Computed values

Br$_{2}$Cl$_{4}$Rb$_{2}$Ti (I4/mmm) was studied in HSE06, where its calculated smallest direct gap equals 3.152 eV. Within r²SCAN+D3(BJ)-ATM, the (0001) surface of Mg4Cu2Zn (R-3m) (7.0 Å film) is found to have a surface energy σ of 1.01 J m⁻². Within N12, the NbO$_{4}$Ti (100) surface (Pmma) (5.8 Å thick film) is found to have a density of states within about 0.2 eV of the Fermi energy of 0.421 states/eV per atom, a near-E$_{F}$ spin polarization of 43.90 % and a maximum spin magnetic moment on a single atom of 0.271 μB. Within HSE06, a neutral Al interstitial in Y2Cu3Zn4Al (P-4m2) (40-atom cell, from the pure elements) (remark: doubtful: it includes the strain energy of another functional's geometry) is found to have an E$_{f}$ of 0.83 eV. the Co$_{3}$Hf$_{2}$Sc$_{2}$ (10$\bar{1}$1) surface (R$\bar{3}$m) (11.2 Å thick film) was studied in r2SCAN, where its calculated energy band gap equals 0.00 eV. Within HSE06, the Pd$_{2}$PtZr (001) surface (Cmcm) (6.9 Å thick film) is found to have a calculated energy band gap of 0.00 eV. Within HSE06, tin on the arsenic site in AsIn$_{4}$NP$_{2}$ (Pm) (on 1 of 4 sublattice sites) (remark: doubtful: it includes the strain energy of another functional's geometry) is found to have a substitutional energy of 1.93 eV. Within PBEsol, CuEuSb (P6$_{3}$/mmc) is found to have a unit cell dimension a of 4.424 Å and a c of 8.211 Å. When it is measured, a = 4.513, c = 8.546 Å (hexagonal ABC-type layered, single crystal, 300 K, single-crystal X-ray diffraction). Within r²SCAN+rVV10, a neutral cadmium-on-magnesium antisite defect (site 1 of 3) in CdMg$_{3}$O$_{7}$Zn$_{3}$ (Cm) (28-atom supercell, referenced to the pure elements) is found to have an E$_{f}$ of 3.57 eV. Within r2SCAN, the MnNiSn (11$\bar{2}$0) surface (P6$_{3}$/mmc) (6.5 Å thick film) is found to have a mean NN distance of 2.604 Å, a film thickness (nucleus to nucleus) of 4.779 Å and a separation of the closest pair of atoms of 2.458 Å. the CdO$_{3}$Zn$_{2}$ (100) surface (Cmc2$_{1}$) (10.1 Å thick film) was studied in PBEsol, where its surface energy σ equals 1.02 J m⁻². Within rev-vdW-DF2, TaNb7As2P6 (Cm) is found to have a density of states within about 0.4 eV of the Fermi energy of 0.266 states/eV per atom. A freestanding sheet of PtSe$_{8}$Sn$_{2}$Ta (Pm) (2 ML) was studied in r²SCAN+D3(BJ), where its work function equals 5.32 eV. Indium on the cadmium site (site 2 of 2) in AlBiCd$_{2}$O$_{6}$ (R3) (on 1 of 8 sublattice sites) was studied in HSE06, where its calculated highest occupied to lowest unoccupied eigenvalue gap equals 0.000 eV. the alpha-FeSi$_{2}$ (110) surface (5.7 Å thick film) was studied in HISS, where its calculated energy band gap equals 0.00 eV. Experiment gives bulk FeSi2 (orthorhombic β, Cmce) a band gap of 0.85 eV (298 K, direct). Within PET-MAD-S 1.6 (machine-learned potential), a neutral tungsten-on-molybdenum antisite defect (14-fold site) in MoW (R3) (supercell of 32 atoms, under molybdenum-rich conditions) is found to have an E$_{f}$ of -0.26 eV. Mg$_{2}$OS (I$\bar{4}$2d) was studied in r2SCAN, where its heat of formation equals -2.20 eV per atom. A neutral copper-on-zirconium antisite defect (next to 3 C) in C$_{2}$CuZr$_{4}$ (Cmcm) (28-atom supercell, referenced to the pure elements) was studied in MS1 (remark: doubtful: it includes the strain energy of another functional's geometry), where its E$_{f}$ equals 2.88 eV. Within HSE06, a neutral missing nickel atom (next to 8 Al, 2 Ni and 2 Pt) in Al$_{5}$Ni$_{3}$PtTi (P1) (30-atom supercell) is found to have a density of states within about 0.4 eV of the Fermi energy of 0.336 states/eV per atom. Within r²SCANh, a neutral missing oxygen atom (next to 1 Bi and 2 In) in BiIn$_{2}$IrO$_{8}$ (Cmmm) (24-atom supercell) (remark: not the ground state) is found to have a calculated largest energy gap near the Fermi level of 0.802 eV, a calculated highest occupied to lowest unoccupied eigenvalue gap of 0.802 eV, a cell spin magnetic moment of 4 μB and a maximum spin magnetic moment on a single atom of 0.961 μB. Within r2SCAN, a neutral arsenic-on-indium antisite defect (next to 2 As and 2 P) in AlAsInP (Pmm2) (32-atom supercell) is found to have a mean outward displacement of first-shell atoms from the defect site of -0.005 Å and a maximum change in position of a host atom of 0.040 Å. A freestanding sheet of INbO$_{2}$ (Pnma) (1 monolayer) was studied in HSE06+D3(BJ) (remark: doubtful: it includes the strain energy of another functional's geometry), where its heat of formation equals -2.16 eV per atom. A thin film exposing the (100) face of ClNiO$_{3}$Sr$_{2}$ (thickness: approx. 8 Å) was studied in HSE06, where its total magnetic moment per atom equals 0.14 μB/atom. the GeI$_{3}$Tl (010) surface (Pnma) (6.5 Å thick film) was studied in sX-LDA, where its calculated smallest direct gap equals 2.468 eV. Within PBEsol, CaIrSn$_{3}$ (I4mm) is found to have a heat of formation of -0.42 eV per atom. the marcasite-type Bi$_{2}$Pt (001) surface (10.4 Å thick film) was studied in r2SCAN, where its surface energy σ equals 0.83 J m⁻². The (110) surface of MgTiZn2 (Fm-3m) (8.9 Å film) was studied in HSE12 (remark: doubtful), where its density of states within about 0.2 eV of the Fermi energy equals 0.332 states/eV per atom. Within HSE06, AuCu$_{5}$ (P$\bar{6}$2m) (remark: doubtful: it includes the strain energy of another functional's geometry) is found to have a heat of formation of -0.02 eV per atom. Within r²SCAN+SOC, the AsLaNZn (11$\bar{2}$0) surface (R3m) (4.0 Å thick film) is found to have a work function of 3.97 eV. The (11-20) surface of ZrTi2VN4 (R-3m) (7.5 Å film) was studied in HSE06, where its density of states within about 0.2 eV of the Fermi energy equals 0.338 states/eV per atom. the FePt$_{2}$ (001) surface (I4$_{1}$/amd) (11.5 Å thick film) was studied in r2SCAN, where its mean NN distance equals 2.708 Å, its film thickness (nucleus to nucleus) equals 9.682 Å and its separation of the closest pair of atoms equals 2.692 Å. Within HSE06, Hf$_{4}$NO (P2$_{1}$/c) (remark: doubtful: it includes the strain energy of another functional's geometry) is found to have a heat of formation of -1.53 eV per atom.